* ScZrRuFe (space group F-43m): MACE-MPA-0 (machine-learned potential) volume 17 Å³ per atom
* NaBiS2 (space group R-3m), on the lattice of NaBiSe2: DD-r²SCANH+SOC calculated band gap 1.6 eV; vs measured: NaBiS2 (alloy, Fm-3m): band gap = 1.4 eV (nanostructure, optical absorption)
* rhombohedral Al4InAs4Sb (space group R3m): optB86b-vdW hole mass (harmonic mean over directions) 0.223 m_e
* orthorhombic InB3Sb2As2 (space group Amm2): r2SCAN longest distance from In to its first shell of neighbours 2.652 Å
* monoclinic Pt2TiS2Se4 (space group C2/m): r²SCAN+D3(BJ) formation energy -0.8 eV per atom
* AsF3 (space group Ama2): HSE06+D3 calculated smallest direct gap 7.127 eV
* monoclinic silver mercury aluminum telluride AgHgAlTe3 (space group Cm): HSE06 calculated band gap 0.9 eV
* orthorhombic TiTaWAl intermetallic (space group Imm2): PBEsol volume 16 Å³ per atom
* orthorhombic In5P4Sb (space group Imm2), (100) plane strained biaxially by -3.6%, remaining dimensions unchanged: PBEsol energy relative to the unstrained cell 33.61 meV/atom, mean in-plane stress, positive in tension -5.975 GPa
* orthorhombic Al3NPAs (space group Imm2), uniaxial strain ε = -0.5% along [010]: MVS calculated band gap 1.2 eV
* hexagonal molybdenum tungsten telluride MoWTe4 (space group P-6m2), superlattice with a 1 + 1 repeat: LDA (remark: doubtful) hole mass (harmonic mean over directions) 1.159 m_e
* triclinic Sn2Cu4Se3STe2 (space group P1): PBEsol volume 24 Å³ per atom
* hexagonal Ti3Zr3Ge2P (space group P-62m): r²SCAN+SOC formation energy -1.0 eV per atom
* hexagonal AlNi2In intermetallic (space group P63/mmc): PBEsol+DMFT largest lasting moment of a d shell in the paramagnet 0.040 μB, largest instantaneous moment of a d shell 0.950 μB, mass enhancement of the quasiparticles 1.218
* MgCdZn2 (space group I-4m2): PBEsol lowest optical phonon at the zone centre (negative if imaginary) 88.69 cm⁻¹, resistivity from phonons at 300 K (in the basal plane) 7.243 μΩ cm, resistivity from phonons at 300 K (along c) 8.166 μΩ cm, electron-phonon coupling constant λ 0.580, electrons' mean free path at 300 K 11.11 nm
* rhombohedral rubidium yttrium chloride Rb3YCl6 (space group R-3), in the Rb3LaCl6 lattice: HSE06 mean distance to the nearest neighbour 2.881 Å, mean distance from the Y site to its 6 nearest neighbours 2.665 Å
* rhombohedral LaBaNO (space group R3m): ωB97X calculated smallest direct gap 6.668 eV
* ZrPd5 (space group Cmmm): PBEsol bulk modulus 194 GPa
* cubic molybdenum aluminum germanide Mo6AlGe (space group Pm-3): PBEsol transverse speed of sound in a polycrystal 3.734 km/s, elastic Debye temperature 504.4 K
* orthorhombic Ag2AsOF5 (space group Imm2): SG4 calculated band gap 1.5 eV
* orthorhombic Cd3MgS3Te (space group Pmn21): PBEsol (remark: doubtful) hole mass (harmonic mean over directions) 0.423 m_e
* ω-Ti: PBEsol mean Fermi velocity 2.334 10⁵ m/s
* hexagonal tungsten titanium nitride W4TiN5 (space group P-6m2): PBEsol volume 10 Å³ per atom
* orthorhombic strontium zinc oxide SrZn2O3 (space group Immm): HSE03 calculated smallest direct gap 3.350 eV